First-principles data

## orthorhombic AgNbRb₂S₄ in No. 70
r2SCAN results
volume: 30.2 A^3/atom
expt.: volume 29.60 Å³/atom (diffraction)